Simulation summary

According to PET-OMat-S (machine-learned potential), AlB2-type TaB2 has a volume of 9 Å³/atom. In experiments on it, the volume is 8.98 Å³/atom (diffraction). According to PET-OMat-S (machine-learned potential), InGaP2 (P3m1) (uniaxial [11-20] strain of +3%) has a volume of 24 Å³/atom. At the MACE-MPA-0 (machine-learned potential) level, Fe9Co7 (Pm-3m) shows a volume of 12 Å³/atom. At the DFT-PBEsol level, Hf2SnGeO8 (Cmmm) ((010) in-plane biaxial strain of -0.75%) shows a volume of 11 Å³/atom. At the DFT-PBE level, SiGe (Cm) (at a pressure of 1.5 GPa) shows a volume of 22 Å³/atom. At the MACE-MPA-0 (machine-learned potential) level, breathing pyrochlore CuGaCr4S8 (uniaxial [111] strain of -2%) shows a volume of 18 Å³/atom. According to DFT (LDA), MnIn2TiO6 (P-6m2) (uniaxial [11-20] strain of -2%) has a volume of 11 Å³/atom. According to DFT-PBEsol, BaCaTi2O6 (P4/mmm) has a volume of 12 Å³/atom. According to SevenNet-0 (machine-learned potential), NbMoN2 (P-6m2) ((0001) in-plane biaxial strain of -2%) has a volume of 10 Å³/atom. According to DFT-PBE, MgCdZn2O4 (Pm) ((100) in-plane biaxial strain of +2%) has a volume of 13 Å³/atom. According to DFT-PBE, w-BN (P63mc) has a volume of 6 Å³/atom. In experiments on BN (F-43m), the volume is 5.91 Å³/atom (diffraction). According to CHGNet 0.3.0+D3(BJ) (machine-learned potential), W2Mo2SSe7 (Cm) has a volume of 20 Å³/atom. At the r²SCAN+rVV10 level, InGa3Se3S (P3m1) shows a volume of 25 Å³/atom. At the MACE-MPA-0 (machine-learned potential) level, Nb2O5 (Pbam) shows a volume of 18 Å³/atom. Measurements on Nb2O5 (C2/c) find a volume of 11.91 Å³/atom (diffraction). According to DFT-PBEsol, Cs2Cu2TiSe4 (P4_2/mcm) has a volume of 26 Å³/atom. As measured, it has a volume of 27.08 Å³/atom (153 K, diffraction). According to DFT (LDA), Co2Ag3Al (P2/m) has a volume of 14 Å³/atom.